With HSE06, we obtain for Cu3N (#221) a V/N of 13.9 A^3/atom. In the lab, it shows a volume of 13.87 Å³/atom (diffraction).

Calculations on Ag2VI3O11 (#61) with HSE06+D3 yield a V/N of 14.0 A^3/atom.

Calculations on Sn2Ta2O7 (#227) with r2SCAN+D3 yield a V/N of 13.5 A^3/atom. In experiments on Sn2Ta2O7 (Fd-3m), the volume is 13.04 Å³/atom (diffraction).

Calculations on rock-salt VN (#225) with revTPSS yield a V/N of 8.7 A^3/atom. Experimentally, it has a volume of 8.82 Å³/atom (293 K, diffraction).